Computed values

HSE06 hybrid DFT predicts that cubic AlP has a theoretical smallest valence-to-conduction band gap at the same k-point of 4.043 eV. In the lab, it shows a smallest direct gap of 3.62 eV (zincblende, 300 K, excitonic gap, photoluminescence).
DFT (PBEsol) predicts that Ni4AgCuSn2 [P4/mmm] has a density of states N(E) averaged over approximately EF ± 0.2 eV of 0.565 states/eV per atom, a GH of 38.61 GPa, an aggregate Young's modulus Y (VRH) of 107.4 GPa, an elastic stiffness coefficient c11 of 253.5 GPa, an elastic stiffness coefficient c12 of 80.63 GPa and an elastic stiffness coefficient c13 of 159.9 GPa.
r2SCAN meta-GGA gives rock-salt LaTe [Fm-3m] an elastic stiffness coefficient c44 of 9.44 GPa and a Poisson's ratio (Voigt–Reuss–Hill average) of 0.325.
DFT-LDA predicts that FeAsS [P21/c] (under biaxial strain of -2% in the (100) plane) has a volume per atom of 13 A^3/atom. In experiments on unstrained FeAsS (P21/c), the volume is 14.62 Å³/atom (diffraction).
DFT (PBE) gives TlI [Fm-3m] (under biaxial strain of -0.5% in the (001) plane) a volume per atom of 45 A^3/atom. When unstrained TlI (Pm-3m) is measured, the volume is 36.99 Å³/atom (diffraction).
PET-OMAD-S+D3(BJ) (machine-learned potential) predicts that Cd4Hg2SeS5 [P3m1] (under biaxial strain of +3% in the (11-20) plane) has a volume per atom of 25 A^3/atom.
DFT (PBEsol) gives Mg4GeSiO8 [F-43m] a density of 3.968 g/cm³, a mean nearest-neighbour distance of 1.818 angstrom, a lattice parameter a of 8.171 angstrom and an average nearest-neighbor distance at the 4-coordinate Ge site of 1.779 angstrom.
LDA+SOC predicts that TiMoSe4 [P-6m2] (pressure: 6 GPa) has a density of states at the Fermi energy of 0.294 states/eV per atom.